DFT results

We ran DFT (PBEsol) on the (110) surface of HgTe (F-43m) (7.1 Å film) and found that its theoretical bandgap energy is 0.7 eV. Measurements on bulk HgTe (zincblende, F-43m) find a band gap of 0.0 eV (298 K, zero-gap, direct).

We ran PBE0@PBE on the (010) surface of monoclinic KO3Cl (P21/m) (11.2 Å film) and found that its theoretical bandgap energy is 7.6 eV. Measurements on bulk KO3Cl (P21/m) find a band gap of 8.0 eV (reflection and photoemission yield spectra).

We ran revPBE on rhombohedral TaSTe (R3m, no. 160) and found that its theoretical bandgap energy is 0.0 eV.

We ran r2SCAN meta-GGA on the rhombohedral cesium oxide (11-20) surface (R-3m, no. 166) (10.6 Å thin film) and found that its theoretical bandgap energy is 0.8 eV. In the lab, Cs2O (R-3m) shows a band gap of 2.1 eV (n-type, approximate).

When the orthorhombic Pd4Co2Si3 (010) surface (Amm2, no. 38) (10.3 Å thin film) is calculated with DFT (PBEsol), the theoretical bandgap energy is 0.0 eV.

We ran HSE06@PBE on quartz-type germanium dioxide and found that its theoretical bandgap energy is 5.3 eV. When it is measured, the band gap is 6.6 eV (hexagonal, quartz type).

We ran HSE06 hybrid DFT on the rhombohedral InGaPAs (11-20) surface (R3m, no. 160) (6.1 Å thin film) and found that its theoretical bandgap energy is 0.9 eV.

When Sn2SSe (P21/m) is calculated with HSE03, the theoretical bandgap energy is 1.0 eV.

When the α-thorium disilicide (110) surface (4.3 Å thin film) is calculated with r2SCAN meta-GGA, the theoretical bandgap energy is 0.0 eV. When bulk ThSi2 (ThSi2 type (tI12), I41/amd) is measured, the band gap is 0 eV (a metal, no gap).

When cubic Al3GaAs4 (P-43m, no. 215) is calculated with HSE06 hybrid DFT, the theoretical bandgap energy is 1.7 eV. Experiment gives Ga0.25Al0.75As (alloy, F-43m) a band gap of 2.0 eV (300 K, indirect, Schottky barrier photoresponse).

We ran r2SCAN meta-GGA on AuSb2 (Pa-3) and found that its theoretical bandgap energy is 0.0 eV. As measured, it has a band gap of 0 eV (a metal, no gap).

When orthorhombic NbWB2 (Amm2, no. 38) is calculated with DFT-LDA, the theoretical bandgap energy is 0.0 eV.

We ran DFT (PBEsol) on the orthorhombic Ta2NbCN2 (010) surface (Amm2, no. 38) (4.6 Å thin film) and found that its theoretical bandgap energy is 0.0 eV.

When a two-dimensional (2D) nanosheet of rhombohedral yttrium monochloride (R-3m, no. 166) (thickness 1 layer) is calculated with DFT (PBEsol), the theoretical bandgap energy is 0.0 eV.

When cubic ScIn3N4 (Pm-3m, no. 221) is calculated with DFT-LDA, the theoretical bandgap energy is 0.3 eV.

When the trigonal In3PAs2 (11-20) surface (P3m1, no. 156) (6.4 Å thin film) is calculated with DFT (PBEsol), the theoretical bandgap energy is 0.4 eV. In experiments on bulk In3PAs2 (alloy, F-43m), the band gap is 0.7 eV (0 K, transmission edge and photoluminescence).

When the trigonal CaZn2As2 (10-11) surface (P-3m1, no. 164) (9.7 Å thin film) is calculated with r2SCAN+rVV10, the theoretical bandgap energy is 1.1 eV.

We ran DFT (PBE) on the (111) surface of diamond-cubic Ge (Fd-3m) (16.4 Å film, hydrogen-capped) and found that its theoretical bandgap energy is 0.4 eV.

We ran PBE+D3(BJ) on a two-dimensional (2D) nanosheet of rhombohedral BiSbTe3 (R3m, no. 160) (thickness 1 layer) and found that its theoretical bandgap energy is 0.8 eV.

We ran DFT (PBEsol) on the (010) surface of InGaAlAs3 (Imm2) (6.2 Å film) and found that its theoretical bandgap energy is 0.2 eV.

When the (001) surface of β-FeB (Pnma) (5.9 Å film) is calculated with DFT (PBE), the theoretical bandgap energy is 0.0 eV. Experiment gives bulk FeB (Pnma) a band gap of 0 eV (a metal, no gap).

We ran DFT (PBE) on the orthorhombic YbZrSi2 (010) surface (Amm2, no. 38) (6.1 Å thin film) (remark: 4f levels left out) and found that its theoretical bandgap energy is 0.0 eV.

We ran DFT-LDA on the trigonal CdZnTe2 (11-20) surface (P3m1, no. 156) (4.4 Å thin film) and found that its theoretical bandgap energy is 2.6 eV.

We ran HSE06@PBE on the trigonal Cd2SeTe (11-20) surface (P3m1, no. 156) (8.9 Å thin film) and found that its theoretical bandgap energy is 2.2 eV.